Computed values

GGA-PBE predicts that defect chalcopyrite HgGa$_2$S$_4$ (I$\bar{4}$, #82) (+2% uniaxial strain along [001]) has a mean atomic volume of 24.0 Å³ per atom. Measurements on unstrained HgGa2S4 (I-4) find a volume of 22.21 Å³/atom (diffraction).
vdW-DF-C09 gives Sb$_2$Ba$_2$CuO$_6$ (I4/mmm, #139) a mean atomic volume of 15.9 Å³ per atom.
PET-OMat-S (machine-learned potential) predicts that Be$_2$Ir$_4$GaAl (R$\bar{3}$m, #166) (-1.6% biaxial strain in the (0001) plane) has a mean atomic volume of 12.4 Å³ per atom.
GGA-PBE predicts that RuPd$_2$NiSi$_8$ (Cm, #8) has a mean atomic volume of 15.2 Å³ per atom.
PET-OMAD-S (machine-learned potential) gives PtPb$_4$ (P4/nbm, #125) (at 3 GPa) a mean atomic volume of 25.4 Å³ per atom. Experiment gives PtPb4 (P4/nbm) at ambient pressure a volume of 26.55 Å³/atom (diffraction).
GGA-PBEsol predicts that YSc$_3$In$_3$N$_7$ (R3m, #160) has a mean atomic volume of 12.2 Å³ per atom.
MACE-MPA-0 (machine-learned potential) gives HfTaC2 (Cm) a mean atomic volume of 11.8 Å³ per atom.
GGA-PBE gives Tm3La2Co3Ga2 (I213) a mean atomic volume of 21.1 Å³ per atom.
PBE+D3(BJ) predicts that Sn$_3$Ge$_3$Si$_2$ (Pmm2, #25) (-1% uniaxial strain along [010]) has a mean atomic volume of 26.7 Å³ per atom.
GGA-PBE predicts that SnGe$_{13}$ (Cm, #8) (-1% biaxial strain in the (010) plane) has a mean atomic volume of 24.4 Å³ per atom.
MACE-MPA-0 (machine-learned potential) predicts that CsInOS (Pmm2, #25) (at 1.5 GPa) has a mean atomic volume of 27.1 Å³ per atom.
GGA-PBEsol predicts that NaMnO$_2$ (P2/c, #13) (-0.8% biaxial strain in the (010) plane) has a mean atomic volume of 10.5 Å³ per atom. When unstrained NaMnO2 (C2/m) is measured, the volume is 10.70 Å³/atom (diffraction).
MACE-MPA-0 (machine-learned potential) gives Ru$_3$Al$_4$ (Cm, #8) a mean atomic volume of 14.6 Å³ per atom.
r²SCAN gives hexagonal-diamond Ge (P63/mmc) a mean atomic volume of 22.9 Å³ per atom. Measurements on Ge (Fd-3m) find a volume of 22.64 Å³/atom (298 K, diffraction).
CHGNet 0.3.0 (machine-learned potential) predicts that GeSi$_3$O$_8$ (P2/m, #10) (+1% biaxial strain in the (010) plane) has a mean atomic volume of 8.6 Å³ per atom.
LDA gives NiAuIn$_2$ (P2/m, #10) a mean atomic volume of 18.9 Å³ per atom.
PBE+U gives Gd$_2$Ru$_4$In$_{17}$ (I$\bar{4}$2m, #121) a mean atomic volume of 24.4 Å³ per atom.
GGA-PBEsol gives HfTlAlP$_2$ (P$\bar{4}$m2, #115) a mean atomic volume of 24.6 Å³ per atom.
GGA-PBEsol predicts that hcp Cd has a mean atomic volume of 21.1 Å³ per atom. Experiment gives it a volume of 21.59 Å³/atom (diffraction).
r²SCAN gives In$_3$GaSb$_4$ (P$\bar{4}$3m, #215) a mean atomic volume of 33.6 Å³ per atom.
MACE-MPA-0 (machine-learned potential) predicts that Hf$_3$ZrO$_8$ (Amm2, #38) (+2% uniaxial strain along [001]) has a mean atomic volume of 11.6 Å³ per atom.
GGA-PBEsol predicts that GaNbCGe (P3m1, #156) has a mean atomic volume of 15.9 Å³ per atom.
MACE-MPA-0 (machine-learned potential) predicts that TiMo$_3$Al$_2$C$_2$ (P3m1, #156) (+1% uniaxial strain along [0001]) has a mean atomic volume of 13.4 Å³ per atom.
GGA-PBEsol predicts that HfSiC$_2$ (P3m1, #156) has a mean atomic volume of 13.0 Å³ per atom.
MACE-MPA-0 (machine-learned potential) gives LaScO$_3$ (P3m1, #156) (at 6 GPa) a mean atomic volume of 13.5 Å³ per atom. When LaScO3 (Pnma) at ambient pressure is measured, the volume is 13.31 Å³/atom (diffraction).
PET-OMAD-S (machine-learned potential) gives WSiC$_2$ (R3m, #160) a mean atomic volume of 11.5 Å³ per atom.
MACE-MPA-0 (machine-learned potential) gives TiGeSi (C2/c, #15) a mean atomic volume of 15.0 Å³ per atom.
GGA-PBEsol predicts that CrMoN$_2$ (Pmm2, #25) has a mean atomic volume of 8.9 Å³ per atom.
GGA-PBE gives MnFe$_2$ (Fmmm, #69) (-4.5% biaxial strain in the (001) plane) a mean atomic volume of 10.6 Å³ per atom.
GGA-PBE predicts that LuV$_{10}$Mn$_2$ (Cmcm, #63) has a mean atomic volume of 14.4 Å³ per atom.
r²SCAN gives orthorhombic RuB$_2$ (+2.4% biaxial strain in the (001) plane) a mean atomic volume of 9.3 Å³ per atom. When unstrained RuB2 (Pmmn) is measured, the volume is 8.97 Å³/atom (diffraction).
GGA-PBEsol gives Rb$_2$MnTe$_2$ (Ibam, #72) (at 8 GPa) a mean atomic volume of 30.0 Å³ per atom. In experiments on Rb2MnTe2 (Ibam) at ambient pressure, the volume is 39.08 Å³/atom (diffraction).